Calculated properties

BaRu₂P₂ [I4/mmm] was studied in r²SCAN, where its cell volume per atom equals 20 Å3/atom. NiP [P63/mmc] was studied in GGA-PBE, where its density of states N(E) averaged over approximately EF ± 0.2 eV equals 0.460 states/eV per atom and its average band velocity magnitude at EF equals 5.551 10⁵ m/s. Within r²SCAN, Tl₃NSe₃ [R3m] is found to have a D_calc of 7.695 g/cm3, an average nearest-neighbor distance of 2.462 Å, an a-axis lattice constant of 9.731 Å, a c lattice constant of 6.821 Å and an average of the 3 shortest interatomic distances from the N site of 1.934 Å. Y₂TaNbO₈ [C2] (+2.25% biaxial strain in the (010) plane) was studied in GGA-PBE, where its a-axis lattice constant equals 7.205 Å, its b lattice parameter equals 10.88 Å, its c lattice constant equals 5.209 Å, its D_calc equals 6.250 g/cm3, its average nearest-neighbor distance equals 1.979 Å and its shortest center-to-vertex distance in the Nb coordination polyhedron equals 1.852 Å. Li₄GaBSb₂ [R3̄m] (at 3 GPa) was studied in GGA-PBE, where its density of states N(E) averaged over approximately EF ± 0.4 eV equals 0.228 states/eV per atom. Within PET-OMAD-S (machine-learned potential), a freestanding sheet of MoReS₄ (+3% biaxial strain in its plane) is found to have a wavenumber of the lowest-lying optical phonon at the Brillouin zone centre (negative if imaginary) of 96.24 cm-1. Within HSE06@PBE, LaLuY₂O₆ [Pm] is found to have a calculated Eg of 5.8 eV. rocksalt sodium hydride (-1% biaxial strain in the (001) plane) was studied in LDA, where its calculated Eg equals 3.2 eV. rocksalt lithium chloride [Fm3̄m] (+4.5% biaxial strain in the (110) plane, other dimensions held) was studied in B3LYP+D3(BJ), where its calculated Eg equals 7.7 eV. Experiment gives unstrained LiCl (NaCl structure, Fm-3m) a band gap of 9.4 eV. DyFe₅Al₇ [Imm2] was studied in GGA-PBE, where its cell volume per atom equals 14 Å3/atom. Within MACE-MPA-0+D3(BJ) (machine-learned potential), H₂CdO₂ [P3̄m1] (+0.5% biaxial strain in the (0001) plane) is found to have a cell volume per atom of 10 Å3/atom. Measurements on unstrained H2CdO2 (Cm) find a volume of 9.85 Å³/atom (diffraction). MgZnSe₂ [Cm] (+1.2% uniaxial strain along [001]) was studied in GLLB-SC, where its me* equals 0.19 m0. Within GGA-PBEsol, Cd₅S₃Se₂ [R3m] (at 4 GPa) is found to have a hole effective mass (harmonic mean over directions) of 0.229 m0. Within SevenNet-l3i5 (machine-learned potential), Sr2ZrRuO6 [P4/mmm] is found to have an incompressibility of 167 GPa. VPt₂S₃Se₃ [P3m1] (on the lattice of SnPt2S3Se3) was studied in GGA-PBEsol, where its net magnetization equals 0.1 μB/atom. V6FeGe [Pm-3] was studied in GGA-PBE, where its density of states N(E) averaged over approximately EF ± 0.2 eV equals 0.969 states/eV per atom. PbFCl [P6₃/mmc] (-1% uniaxial strain along [0001]) was studied in HSE, where its calculated Eg equals 4.5 eV. In the lab, unstrained PbFCl (P4/nmm) shows an optical gap of 4.59 eV (single crystal, transmission edge). MgCdZn₂S₄ [P3m1] was studied in GGA-PBEsol, where its me* equals 0.17 m0. B1 vanadium(IV) carbide was studied in GGA-PBEsol, where its cell volume per atom equals 9 Å3/atom. Experiment gives it a volume of 9.14 Å³/atom (diffraction). Within r²SCAN, BaCd₂PAs [P4mm] is found to have a me* of 0.24 m0. ScBN2 [P3m1] (on the lattice of AlBN2) was studied in r²SCAN+rVV10, where its calculated Eg equals 2.3 eV. Ag₄AsI [I4/mmm] was studied in GGA-PBE (remark: doubtful), where its c lattice constant equals 8.091 Å. Within GGA-PBE, CaPd₂As₂ [I4/mmm] is found to have a cell volume per atom of 20 Å3/atom. Within HSE06@PBE, Al4NPAs2 [Cm] (+1.5% biaxial strain in the (001) plane) (remark: doubtful: the gap is so narrow that the bands may be crossed or inverted) is found to have a calculated minimum vertical band gap of 0.064 eV. carborundum [P3m1] (at 1.5 GPa) was studied in GFN1-xTB (tight binding), where its hole effective mass (harmonic mean over directions) equals 0.925 m0. In the lab, SiC (phase not stated) at ambient pressure shows a hole mass of 1 m_e. InGaNAs [P3m1] was studied in PBEsol+D3(BJ), where its density of states N(E) averaged over approximately EF ± 0.2 eV equals 0.118 states/eV per atom. Within GGA-PBEsol, Hf₂TiNb₄N₇ [Imm2] is found to have an a-axis lattice constant of 3.086 Å, a b lattice parameter of 4.393 Å, a c lattice constant of 21.91 Å, a D_calc of 9.777 g/cm3, an average nearest-neighbor distance of 2.169 Å and a shortest center-to-vertex distance in the Hf coordination polyhedron of 2.171 Å. Ba2SrSnH8 [P4mm] was studied in PBE+D3(BJ), where its ΔEf equals -0.4 eV atom⁻¹. Within r²SCAN, dilithium tungstate [Fd3̄m] is found to have a calculated Eg of 5.1 eV. When Li2WO4 (R-3) is measured, the optical gap is 4.1 eV (direct-transition Tauc fit, Kubelka-Munk Tauc plot). Within LDA, CeCu2SiGe [I4mm] (+1.6% biaxial strain in the (100) plane) is found to have a maximum site-projected spin moment of 0.449 μ_B. GeSiCSn [P3m1] (-1% biaxial strain in the (0001) plane) was studied in GGA-PBEsol, where its cell volume per atom equals 18 Å3/atom. Within GGA-PBEsol, marcasite-type osmium diphosphide [Pnnm] (+1% uniaxial strain along [100]) is found to have an a-axis lattice constant of 5.145 Å, a b lattice parameter of 5.875 Å, a c lattice constant of 2.901 Å, a D_calc of 9.550 g/cm3, an average nearest-neighbor distance of 2.283 Å and a shortest center-to-vertex distance in the Os coordination polyhedron of 2.341 Å. When OsP2 (Pnnm) is measured, a = 5.084, b = 5.874, c = 2.904 Å (single crystal, 120 K, single-crystal X-ray diffraction, on the paper's own axes). When unstrained OsP2 (Pnnm) is measured, the density is 9.531 g/cm³ (300 K).